MoYN₃ in #15 was studied in HISS+SOC, where its computed band gap equals 3.44 eV.
Within r2SCAN+SOC, RhNb₃ in #225 is found to have a computed band gap of 0.00 eV. As measured, RhNb3 (A15, Pm-3n) has a band gap of 0 eV (a metal, no gap).
Within HISS, the (001) surface of CoTeO₃ (cobalt tellurite) in #62 (5.3 Å slab) (remark: not the ground state) is found to have a computed band gap of 4.38 eV.
The (110) surface of K3CrH6 in Fm-3m (5.9 Å film) was studied in HSE12s, where its computed band gap equals 3.79 eV.
Within LDA, rutile germania in #136 is found to have a computed band gap of 1.66 eV. When it is measured, the band gap is 4.68 eV (rutile).
Within r²SCAN, the (110) surface of Sr4ZnIn3 in P4/mmm (11.1 Å film) is found to have a computed band gap of 0.00 eV.
The (010) surface of Ni₂Pt₃Co in #65 (17.0 Å slab) was studied in GGA-PBEsol, where its computed band gap equals 0.00 eV.
Mo₆WNb₃ in #11 was studied in HSE03, where its computed band gap equals 0.00 eV.
Within HSE, FeSi-type osmium monosilicide in #198 is found to have a computed band gap of 1.17 eV. In experiments on it, the band gap is 0.34 eV (direct).
Within HSE, Th₂Rb₃K₅Se₈ in #1 is found to have a computed band gap of 2.55 eV.
GaNi₃Pt₄ in #139 was studied in r²SCAN, where its computed band gap equals 0.00 eV.
ZnCdMgTe₃ in #8 was studied in r²SCAN, where its computed band gap equals 1.88 eV.
Within HSE, NbLu₃O₇ in #63 is found to have a computed band gap of 4.38 eV. Experiment gives NbLu3O7 (alloy, Fm-3m) a band gap of 3.8 eV (absorption edge in optical transmission).
Within HSE, In₂ScY₃N₆ in #47 is found to have a computed band gap of 1.73 eV.
PtTl₂Cl₅Br in #107 was studied in r²SCAN, where its computed band gap equals 1.70 eV.
Within HSE, the (101̄0) surface of Sn₂Pd₆Sc in #189 (19.4 Å slab) is found to have a computed band gap of 0.00 eV.
Within HSE, the (010) surface of Y₂MgTe₄ in #12 (8.5 Å slab) is found to have a computed band gap of 2.48 eV.
Within HSE12s, the (010) surface of AlAgSr₂ in #11 (4.7 Å slab) is found to have a computed band gap of 0.00 eV.
Mn₂PbI₆ in #12 was studied in HSE12s, where its computed band gap equals 3.43 eV.
Mo₃S₃SeTe₂ in #8 was studied in HSE12s, where its computed band gap equals 1.13 eV.
The (100) surface of PdMgSrSi₂ in #119 (6.3 Å slab) was studied in HSE, where its computed band gap equals 0.00 eV.
Within v2-sregTM, a sheet of VSe₂ (vanadium diselenide) in #64 (N = 2 layers) (remark: doubtful: the gap is so narrow that the bands may be crossed or inverted) is found to have a computed band gap of 0.11 eV.
Within HLE16, a (001) film of CaO₂ (calcium peroxide) (thickness of about 14 Å, with substitution of the outermost Ca by Ba) is found to have a computed band gap of 2.02 eV.
SnMg₂Cs₄Si in #38 was studied in B1WC, where its computed band gap equals 0.93 eV.
Within HSE, the (110) surface of AuZr₂B₂ in #65 (12.2 Å slab) is found to have a computed band gap of 0.00 eV.
Sn₂Mg₆O in #164 was studied in sX-LDA, where its computed band gap equals 0.00 eV.
Within r²SCAN, the (100) surface of Pd₈Nb in #139 (4.1 Å slab) is found to have a computed band gap of 0.00 eV.
Within HSE, the (010) surface of Mg₃Se₂Te in #9 (19.4 Å slab) is found to have a computed band gap of 3.32 eV.
Within HSE, Hf3Se4 in C2/m is found to have a computed band gap of 0.00 eV.
A (110) film of PtAg (about 8 Å thick ({100} on the underlying cubic axes), with Au for the outermost Ag) was studied in BEEF-vdW, where its computed band gap equals 0.00 eV.
CdPb₂SSe₂ in #5 was studied in GGA-PBEsol (remark: doubtful: it relaxed to a cell whose proportions differ from the given one's by over 8%), where its computed band gap equals 0.21 eV.
Within HSE, the (100) surface of TiMoVO6 in P42nm (7.0 Å film) is found to have a computed band gap of 1.22 eV.